First-principles data

Calculations on InAlS$_3$ (indium aluminum sulfide) (R3c) with PBE0@PBE yield a theoretical min. direct gap of 3.121 eV.
With PET-OMAD-S (machine-learned potential), we obtain for SiGe (P63mc) (-1.5% biaxial strain in the (11-20) plane) (remark: without LO-TO splitting) an ω$_{max}$(Γ) of 488 cm^-1. In the lab, Si0.5Ge0.5 (diamond-type random alloy, Fd-3m) shows a highest zone-centre phonon of 490 cm⁻¹ (film, 300 K, Raman scattering).
With DFT-PBEsol, we obtain for Pb$_2$ZrTaO$_6$ (lead zirconium tantalum oxide) (P4/mmm) a cell volume per atom of 13.7 Å³ per atom.
Calculations on Zn6Bi3As (R-3m) with DFT-PBEsol yield a cell volume per atom of 24.6 Å³ per atom.
Calculations on pyrite-type ZnSe$_2$ (Pa-3) with PBE+D3(BJ) yield a cell volume per atom of 20.4 Å³ per atom.
Calculations on Au2In (Amm2) (+1.5% biaxial strain in the (001) plane) with DFT-PBE yield an electronic DOS in a window of about ±0.2 eV centered on the Fermi energy of 0.282 states/eV per atom and an average in-plane stress (tensile positive) of 0.814 GPa.
Calculations on rhombohedral BaTiO3 (R3m) with PET-OMat-S (machine-learned potential) yield a cell volume per atom of 13.6 Å³ per atom. When it is measured, the volume is 12.83 Å³/atom (diffraction).
With DFT-PBE, we obtain for NbTi$_3$O$_8$ (niobium titanium oxide) (C2/m) (+1.2% equibiaxial strain in (001)) (remark: doubtful) an electronic DOS in a window of about ±0.4 eV centered on the Fermi energy of 0.364 states/eV per atom.
With DFT-PBE, we obtain for Ta3CN2 (Ima2) an electronic DOS in a window of about ±0.4 eV centered on the Fermi energy of 0.216 states/eV per atom.
Calculations on Cs$_4$MgAs$_2$Cl$_{12}$ (R-3m) with SevenNet-0 (machine-learned potential) yield an elastic stiffness c44 of 2.02 GPa.
With rigid-ion Morse (force field), we obtain for Ba$_2$SnTiO$_6$ (barium tin titanium oxide) (P4/mmm) (uniaxially strained by -0.5% along [100]) a cell volume per atom of 13.4 Å³ per atom.
Calculations on PbZnTe2 (R-3m) with DFT (LDA) yield a Debye temperature (elastic) of 197.3 K.
With PW91, we obtain for LaScO$_3$ (lanthanum scandium oxide) (C2/m) an electron band mass of 1.08 mₑ.
Calculations on Li₃CuB₄C₄ (P2/m, no. 10) (+3% [001] uniaxial strain, lateral dimensions fixed) with PBEsol0 yield a theoretical VBM–CBM gap of 1.50 eV.
Calculations on InGaS$_3$ (indium gallium sulfide) (Cm) (+1.5% equibiaxial strain in (010)) with GW (G0W0@PBE) yield a theoretical min. direct gap of 1.924 eV. Experiment gives unstrained InGaS3 (P61) a band gap of 2.73 eV (imaging spectroscopic ellipsometry).
Calculations on CdHg$_2$Te$_3$ (cadmium mercury telluride) (Imm2) (-1.2% equibiaxial strain in (001)) with MACE-MPA-0 (machine-learned potential) yield a strain energy of 1.227 meV per atom and an average in-plane stress (tensile positive) of -0.450 GPa.
Calculations on Hf$_4$Al$_2$CN (P-3m1) (+1.5% biaxial strain in (0001), no Poisson relaxation) with DFT-PBEsol yield an electronic DOS in a window of about ±0.2 eV centered on the Fermi energy of 0.359 states/eV per atom, a strain energy of 7.648 meV per atom and an average in-plane stress (tensile positive) of 5.019 GPa.
Calculations on YSc2InN4 (P2/m) with RPBE yield an electron band mass of 0.29 mₑ.
Calculations on HfW$_3$C$_4$ (hafnium tungsten carbide) (P-43m) with PET-OMAD-S (machine-learned potential) yield a speed of sound (longitudinal, polycrystalline) of 4.892 km/s, a S-wave velocity of the polycrystalline material of 1.665 km/s and a Debye temperature (elastic) of 238.1 K.
With DFT-PBEsol, we obtain for CaHfMn$_4$Si$_4$ (calcium hafnium manganese silicide) (C2/m) an electronic DOS in a window of about ±0.2 eV centered on the Fermi energy of 0.523 states/eV per atom, a near-E$_F$ spin polarization of 12.08 % and a highest spin magnetic moment among all atomic sites of 1.850 μ_B.
With rev-vdW-DF2, we obtain for WZrSeTe$_3$ (P3m1) a ρ$_{calc}$ of 7.690 g/cm³, an average nearest-neighbour interatomic distance of 2.754 Å, a cell parameter a of 3.657 Å, a unit cell dimension c of 13.74 Å and an average nearest-neighbor distance at the 6-coordinate Zr site of 2.789 Å.
With PBE+D3(BJ), we obtain for a 2D form of GeSSe (remark: without LO-TO splitting) an ω$_{max}$(Γ) of 365 cm^-1.
With DFT (LDA), we obtain for CrFeCN (P3m1) (-2.4% biaxial strain in (0001), no Poisson relaxation) an electronic DOS in a window of about ±0.2 eV centered on the Fermi energy of 0.633 states/eV per atom, a ⟨v$_F$⟩ of 2.448 10⁵ m/s, a near-E$_F$ spin polarization of -23.21 % and a highest spin magnetic moment among all atomic sites of 1.282 μ_B.
With PET-MAD-S 1.6 (machine-learned potential), we obtain for Ca$_3$PF$_3$ (Pm-3m) a Voigt–Reuss–Hill shear modulus of 36.06 GPa, a Young's modulus E in the Hill approximation of 86.12 GPa, an elastic stiffness c11 of 108.8 GPa, an elastic stiffness c12 of 16.00 GPa, an elastic stiffness c44 of 30.43 GPa and a Voigt-Reuss-Hill Poisson ratio ν$_{VRH}$ of 0.194.
With DFT-PBEsol, we obtain for Ba$_3$ZrRu$_2$O$_9$ (barium zirconium ruthenium oxide) (P-3m1) a magnetic moment per atom of 0.26 μ_B/atom.
Calculations on Y$_4$AlGaN$_6$ (yttrium aluminum gallium nitride) (Cm) (keeping the In$_4$AlGaN$_6$ lattice) with DFT-r2SCAN yield an electron band mass of 0.34 mₑ.
With PET-MAD-S 1.6 (machine-learned potential), we obtain for InAl5As2Sb4 (P3m1) a cell volume per atom of 28.2 Å³ per atom.
With PET-OMat-S (machine-learned potential), we obtain for the Co-Cu-Sn compound CoCuSn$_2$ (P-3m1) (-2.4% biaxial strain in (11-20), no Poisson relaxation) a strain energy of 14.83 meV per atom and an average in-plane stress (tensile positive) of -5.788 GPa.
With HSE06@PBE, we obtain for ZrO2 (P42/nmc) (+4.5% shear strain between [001] and [100]) a theoretical VBM–CBM gap of 6.08 eV. In the lab, unstrained ZrO2 (tetragonal, P42/nmc) shows a band gap of 5.8 eV.
Calculations on L21 Co$_2$VSi (keeping the Co$_2$FeSi lattice) with DFT-PBE yield a lowest zone-center optical phonon frequency (negative if imaginary) of 236.8 cm^-1.
Calculations on Nb5P6 (P63/mcm) (+0.75% biaxial strain in the (0001) plane) with DFT-PBEsol yield a cell parameter a of 6.053 Å, a unit cell dimension c of 11.47 Å, a ρ$_{calc}$ of 5.936 g/cm³, an average nearest-neighbour interatomic distance of 2.490 Å, a shortest bond length from Nb to its first coordination sphere of 2.490 Å and a distance from Nb to its farthest first-shell neighbor of 2.576 Å.
Calculations on TaSiCSn (P3m1) (at 5 GPa) with WC yield an electronic DOS in a window of about ±0.4 eV centered on the Fermi energy of 0.691 states/eV per atom.